Experiment gives Mg2Si (Fm-3m) a volume of 21.34 Å³/atom (diffraction). TM gives Mg2Si (space group Fm-3m) a mean atomic volume of 21 Å^3/atom.
PBEsol predicts that Al₂GaN₃ (space group Imm2) has a mean atomic volume of 11 Å^3/atom.
PET-OMat-S (machine-learned potential) gives Ga₂Y₂Ge₂N (space group I4/mmm) a mean atomic volume of 19 Å^3/atom.
PBEsol predicts that Sn3Ge4Si3 (space group Imm2) has a mean atomic volume of 25 Å^3/atom.
PBEsol gives CmPt₂ (space group Fd3̄m) a mean atomic volume of 19 Å^3/atom.
In the lab, PdF2 (P42/mnm) shows a volume of 13.64 Å³/atom (diffraction). PBEsol gives high-pressure cubic PdF₂ a mean atomic volume of 12 Å^3/atom.
WC gives SnGaPt₂Ca (space group P4/nmm) a mean atomic volume of 20 Å^3/atom.
PBEsol gives NiPt₄Fe₅ (space group Pmmm) a mean atomic volume of 13 Å^3/atom.
HSE06 gives Hf2FeCu (space group P4/mmm) a mean atomic volume of 16 Å^3/atom.
r2SCAN gives Cr₆TiGe₆ (space group P6/mmm) a mean atomic volume of 13 Å^3/atom.
PET-MAD-S 1.6 (machine-learned potential) gives Ti3Mo4 (space group I4/mmm) (-1.6% biaxial strain in the (001) plane) a mean atomic volume of 16 Å^3/atom.
rVV10 predicts that C2H4Te2 (space group Pna21) has a mean atomic volume of 17 Å^3/atom.
HSE06+D3 predicts that SnTi₄S₁₀ (space group C2/m) (under biaxial strain of +3.6% in the (001) plane) has a mean atomic volume of 21 Å^3/atom.
r2SCAN gives Ga₇NP₃As₃ (space group R3m) (at a pressure of 1.5 GPa) a mean atomic volume of 20 Å^3/atom.
PET-OMAD-S (machine-learned potential) gives Zn2Hg3S2Te3 (space group Imm2) (at 6 GPa) a mean atomic volume of 21 Å^3/atom.
EAM (force field) gives Co₉WTa₂ (space group R3m) a mean atomic volume of 12 Å^3/atom.
Experimentally, Ag2Cu2O3 (I41/amd) has a volume of 13.22 Å³/atom (diffraction). SevenNet-l3i5 (machine-learned potential) gives Ag2Cu2O3 (space group I41/amd) a mean atomic volume of 14 Å^3/atom.
r2SCAN gives GaAg₃Te₄ (space group I4̄2m) a mean atomic volume of 31 Å^3/atom.
In experiments on unstrained TiSrO3 (Pm-3m), the volume is 11.91 Å³/atom (diffraction). PBEsol gives cubic TiSrO₃ (space group Pm3̄m) (under biaxial strain of -2.4% in the (111) plane) a mean atomic volume of 11 Å^3/atom.
MS0 predicts that Ca2Ag2ZrSe4S (space group Cm) has a mean atomic volume of 24 Å^3/atom.
When unstrained AlAgO2 (P63/mmc) is measured, the volume is 11.09 Å³/atom (diffraction). PET-OMAD-S (machine-learned potential) gives 2H-AlAgO₂ (under biaxial strain of +2.4% in the (112̄0) plane) a mean atomic volume of 11 Å^3/atom.
HSE06 predicts that AlSc₅ZrAs₂ (space group Amm2) has a mean atomic volume of 21 Å^3/atom.
PBEsol predicts that TiFeGa (space group I4mm) has a mean atomic volume of 13 Å^3/atom.
PET-MAD-S 1.6 (machine-learned potential) gives In5N2As2Sb (space group Cm) a mean atomic volume of 23 Å^3/atom.